HSE06 hybrid DFT gives CsNd2CuSe4 (C2/m) (remark: 4f moments left out) a magnetization M of 0.00 μB per atom. r2SCAN meta-GGA gives the Lu2RuAl(111) surface (Fm-3m) a γ_surf of 1.42 J/m2. r2SCAN meta-GGA predicts that the LaReBeB3(010) surface (Pbam) has an electron work function of 3.34 eV. r2SCAN meta-GGA gives Co4OsPt3 (P-6m2) a formation energy per atom of 0.04 eV per atom. r2SCAN meta-GGA predicts that the cesium bismuth double molybdate(010) surface (Pccm) has a γ_surf of 0.20 J/m2. r2SCAN, for its lowest face predicts that yttrium(II) oxide (P-3m1) has a specific surface energy of 0.83 J/m2 and a surface IP of 3.06 eV. r2SCAN meta-GGA predicts that Ta6In3C4 (R-3m) has a magnetization M of 0.00 μB per atom. r2SCAN meta-GGA predicts that the Mg2Zr3N5(0001) surface (P63/mmc) has a ΔE_H* (r2SCAN) of -1.13 eV. r2SCAN meta-GGA predicts that the (001) surface of SrLaRu2O6 (Pmn21) has a γ_surf of 1.31 J/m2. r2SCAN+U predicts that NiGe2F6 (Pa-3) has a magnetization M of 0.00 μB per atom. r2SCAN+rVV10 gives the SrSn2Bi(10-11) surface (R-3m) a γ_surf of 0.55 J/m2. r2SCAN meta-GGA predicts that double perovskite Ba2CaIrO6 has an equilibrium crystal shape (ECS) elongation of 1, a Wulff shape flatness of 1, a weighted surface energy of the Wulff shape of 1.15 J/m2, a 5 nm particle formation energy of -2.264 eV per atom and a sphericity (Wulff construction) of 0.97. G₀W₀@r2SCAN (with r2SCAN's spin-orbit coupling added) predicts that ordered Hf0.75Zr0.25O2 (P-42m) has a computed minimum direct band gap (G0W0+SOC) of 6.68 eV and a computed ΔE_g (direct minus fundamental, SOC-corrected G0W0) of 0.08 eV. r2SCAN meta-GGA predicts that Co2Ni3P3 (Pbam) has a B_0 of 190 GPa. r2SCAN meta-GGA predicts that Ca4La4IrPd31Al8 (Pmmm) has an atomic volume of 16.6 Å³ per atom. r2SCAN meta-GGA predicts that Li4CaO (I4/mmm) has a B_0 of 21 GPa. r2SCAN meta-GGA predicts that Ni18TlAl12Te2 (P4/mmm) has a formation energy per atom of -0.53 eV per atom. r2SCAN+rVV10 gives Li2Ag8Pb5Mg5S20 (I-4) a formation energy per atom of -0.65 eV per atom. r2SCAN meta-GGA gives the (10-12) surface of Ti4WC4N (P63/mmc) (remark: perhaps lowered by a distortion) a γ_surf of 2.67 J/m2. As measured, SrO (Fm-3m) has a volume of 17.01 Å³/atom (diffraction). DFT (PBEsol) predicts that rock salt strontia has an atomic volume of 16.8 Å³ per atom. r2SCAN+rVV10 predicts that CuZn37PtInTe40 (Pm) has an atomic volume of 28.2 Å³ per atom. DD-r2SCANH with spin-orbit coupling gives 1T-zirconium(IV) sulfide (P-3m1) an offset of the lowest direct gap above the band gap computed with DD-r²SCANH of 0.65 eV. r2SCAN meta-GGA gives Hf3FeSi3 (Cmcm) a B_0 of 160 GPa. r2SCAN meta-GGA gives Sr2Pb2Ti3O10 (Imm2) a formation energy per atom of -2.90 eV per atom.